Q: What does LDA give for Sn₂PdLi in Fm3̄m?
A: The formation energy is -0.42 eV per atom.

Q: What does PBE+U give for In₁₂PdEu₄ in Im3̄m?
A: The largest spin moment on one atom is 6.740 μB.

Q: What does PBEsol give for GeWO5 in I4mm (at 3 GPa)?
A: The change in volume is -2.121 %.

Q: What does PBEsol give for Al₃InN₄ in P3m1 (-1% biaxial strain in the (0001) plane)?
A: The calculated smallest direct gap is 1.303 eV.

Q: What does PBEsol give for Ti3Ag in Pm-3m?
A: The density is 6.370 g/cm³, the mean distance to the nearest neighbour is 2.851 Å, the lattice constant a is 4.032 Å and the mean distance from the Ti site to its 12 nearest neighbours is 2.851 Å.

Task: estimate the PBE0@PBE result for cubic perovskite CaCsF₃ (+1.12% shear strain between [110] and [001]).
Answer: calculated smallest direct gap 10.16 eV

Task: estimate the LDA result for Sn₄ZnMgO₁₀ in Amm2 (+2% biaxial strain in the (001) plane).
Answer: calculated smallest direct gap 1.460 eV

Q: What does MEAM (force field) give for wurtzite AlN in P63mc (+1.5% uniaxial strain along [11-20], other dimensions held)?
A: The energy relative to the unstrained cell is 2.295 meV/atom and the uniaxial stress, positive in tension is 4.465 GPa.

Task: estimate the PBEsol result for PbVCs₂Cl₆ in Fm3̄m.
Answer: formation energy -1.55 eV per atom

Q: What does PBEsol give for Pd₄SiGe in P6̄m2?
A: The volume is 14.3 Å³ per atom.

Q: What does PBE give for Ti3Pt in Pm-3n?
A: The density of states within about 0.2 eV of the Fermi level is 1.246 states/eV per atom.

Task: estimate the PET-MAD-S 1.6+D3(BJ) (machine-learned potential) result for Ga₄Tl₄SSe₇ in Pm.
Answer: bulk modulus 30 GPa

Q: What does PBE give for Ge₃Si₃N₈ in R3?
A: The elastic constant C33 is 451.8 GPa, the elastic constant C44 is 107.0 GPa, the Poisson's ratio (Hill average) is 0.264, the Vickers hardness (empirical estimate) is 18.44 GPa, the longitudinal speed of sound in a polycrystal is 9.083 km/s and the transverse speed of sound in a polycrystal is 5.145 km/s.

Task: estimate the PBEsol result for Nb₂TaSbO₁₀ in Pm.
Answer: volume 13.8 Å³ per atom

Task: estimate the PBE result for Al4P3As in Cm (+2.4% biaxial strain in the (001) plane).
Answer: longest distance from P to its first shell of neighbours 2.429 Å and strain normal to the (001) plane -1.860 %

As measured, ZnGeN2 (Pna21) has a band gap of 3.4 eV (vapor-liquid-solid grown, photoluminescence).
Q: What does HSE06@PBE give for ZnGeN₂ in Pna2₁ (on the lattice of ZnSiN2)?
A: The calculated band gap is 3.95 eV.

Q: What does rigid-ion Morse (force field) give for ZnMgO₂ in P3m1?
A: The shear modulus (Hill average) is 34.35 GPa, the Young's modulus (Hill average) is 94.91 GPa and the energy relative to the Pmc21 structure is 1.28 meV/atom.

Task: estimate the SevenNet-0 (machine-learned potential) result for a freestanding sheet of FeTe.
Answer: lowest optical phonon at the zone centre (negative if imaginary) 68.08 cm⁻¹

Q: What does PBEsol give for a sheet of Ta3Se4S2?
A: The density of states within about 0.2 eV of the Fermi level is 0.509 states/eV per atom.

Q: What does PET-OMat-S (machine-learned potential) give for Co4InAlB4 in Cmmm?
A: The volume is 9.7 Å³ per atom.

Q: What does r2SCAN give for AgMn₄NaO₈ in Pc?
A: The calculated gap between filled and empty bands at the mesh's k-points, which can be wider than the band gap (0 if under 0.1 eV) is 0.52 eV.

Experimentally, InN (P63mc) has a volume of 15.39 Å³/atom (diffraction).
Task: estimate the PBE result for InN.
Answer: volume 16.3 Å³ per atom

Task: estimate the r2SCAN result for Ti₃SrBa₂O₉ in Cmmm (at 10 GPa).
Answer: longest distance from Sr to its first shell of neighbours 2.764 Å and change in volume -4.790 %

Task: estimate the PBE+D3 result for Al6AsSb5 in Cm.
Answer: formation energy -0.21 eV per atom

Task: estimate the LDA result for Co4HfNbSi4 in Cmmm (+2.4% biaxial strain in the (010) plane).
Answer: density of states within about 0.2 eV of the Fermi level 0.593 states/eV per atom, energy relative to the unstrained cell 16.53 meV/atom and mean in-plane stress, positive in tension 8.150 GPa

Q: What does PBEsol give for tetragonal Ni₂BaAs₂ (-1.5% uniaxial strain along [001])?
A: The mean transverse strain is 0.570 %.

Task: estimate the HSE06@PBE result for ZrCl4 in P2/c (-2.4% uniaxial strain along [100]).
Answer: calculated smallest direct gap 5.245 eV

Task: estimate the PBE result for Sn₂CTe₆ in C222 (remark: doubtful: it includes the strain energy of another functional's geometry).
Answer: formation energy 0.48 eV per atom

Task: estimate the PET-OMAD-S (machine-learned potential) result for SnSi₅ in P2/m.
Answer: volume 22.0 Å³ per atom

Task: estimate the LDA result for Pt₂SnS₆ in P3̄m1 (+1% biaxial strain in the (0001) plane) (remark: doubtful: the gap is so narrow that the bands may be crossed or inverted).
Answer: calculated band gap 0.06 eV

Q: What does SevenNet-l3i5 (machine-learned potential) give for AlBiLuScO₆ in R3 (on the lattice of ScGaBiAlO6)?
A: The lowest optical phonon at the zone centre (negative if imaginary) is 102.4 cm⁻¹.

Q: What does PBEsol give for Al₃In₂P₂As₃ in R3m?
A: The volume is 23.8 Å³ per atom.